Simulation summary

HLE16 gives ordered ZnS0.2Se0.8 [No. 82] a computed maximum gap around the Fermi energy of 2.801 eV and a computed energy of the lowest unoccupied state relative to the highest occupied state of 2.801 eV. Measurements on ZnS0.2Se0.8 (P63mc) find a band gap of 2.84 eV (nanostructure, UV-vis absorption edge).